Calculated properties

LDA gives Ni5Si (P-62m) (on the lattice of Cu5Si) a calculated band gap Eg of 0.00 eV. rev-vdW-DF2 gives Sb2TeSe2 (C2/m) a volume per atom of 29.1 Å³/atom. Experiment gives Sb2TeSe2 (R3m) a volume of 28.79 Å³/atom (diffraction). WC predicts that ScBiO4 (Cmmm) ((010) in-plane biaxial strain of +1%) has a calculated band gap Eg of 0.19 eV. PBEsol predicts that WFe2Zn (P4/mmm) has a lowest zone-centre optic mode frequency (negative when imaginary) of 97.65 cm-1. PBEsol predicts that Mg2LaTaO6 (R-3) (uniaxial [11-20] strain of +2%) has a strain energy per atom of 3.251 meV/atom and a σ (uniaxial, tension positive) of 4.263 GPa. PBEsol gives Pb4Zn4Se7Te (P3m1) a volume per atom of 29.3 Å³/atom. HSE06 gives FePSe (P2_1/c) (uniaxial [001] strain of +1.5%) a longest P–X distance (X = first-shell neighbor) of 2.340 Å and an average Poisson strain of -0.199 %. r2SCAN predicts that Al5B2P2As5 (R3m) ((0001) in-plane biaxial strain of +1%) has a hole conductivity effective mass (directional harmonic mean) of 0.304 mₑ, a strain energy per atom of 2.224 meV/atom and a ⟨σ∥⟩ (tension positive) of 1.799 GPa. LDA gives BeCd6Se7 (R3) (remark: doubtful: it includes the strain energy of another functional's geometry) an enthalpy of formation of -0.54 eV per atom. HSE06 predicts that Ti3Sn (Pm-3m) has a volume per atom of 17.8 Å³/atom. PBEsol predicts that LiNGeO (R-3) has a volume per atom of 13.2 Å³/atom. r2SCAN gives HfCo7 (P-6m2) an electronic DOS in a window of about ±0.2 eV centered on the Fermi energy of 0.994 states/eV per atom, a spin polarisation in the vicinity of the Fermi level of -71.64 %, a stiffness matrix element C11 of 160.9 GPa, a stiffness matrix element C12 of 284.2 GPa, a stiffness matrix element C13 of 140.0 GPa and a stiffness matrix element C33 of 274.1 GPa. PET-OMat-S (machine-learned potential) predicts that HfTiAg3 (P4mm) has an incompressibility of 114 GPa. r2SCAN gives Mo3Si4C7 (R3m) a volume per atom of 11.4 Å³/atom. HSE06 gives AgAlO2 (Pna21) (-0.5% biaxial strain in the (001) plane) a calculated Eg^dir of 2.651 eV and a median optical excitation energy of 10.04 eV. optB86b-vdW gives Ca3FeNb2O9 (P-3m1) (remark: doubtful: it includes the strain energy of another functional's geometry) an enthalpy of formation of -2.81 eV per atom.